K2NaAlAs2 [Ibam] by r2SCAN+rVV10 → bulk modulus 27 GPa
CdAl2SiP4 [Pmn21], Ag on Cd's site by r2SCAN+rVV10, against HSE06's band edges → Ag's acceptor level above the valence-band top 0.53 eV, defect's deepest level, from the nearer band edge 0.53 eV
α-tin monosulfide by DFT-r2SCAN → volume 25.5 Å³/atom [experiment: volume = 24.31 Å³/atom (diffraction)]
FeMgLaSrO₆ [P2₁/m] by r2SCAN+rVV10 → formation energy -2.80 eV/atom
HfO2 [Pbcn] by DFT-HSE06 → calculated band gap 6.40 eV [experiment: HfO2 (phase not stated): band gap = 5.9 eV]
Au₃Ac₃Sb₄ [I4̄3d] by DFT-r2SCAN → volume 28.6 Å³/atom
PtCuZn2 [I4/mmm], (112) surface, sites: 1 by RPA, on RPBE's structures (remark: relaxed again to a volume 8% larger than its try's) → adsorption energy of H in the RPA -0.20 eV
Ir4Sn5 [P-4c2], (104) surface by DFT-r2SCAN → surface energy 1.27 J/m2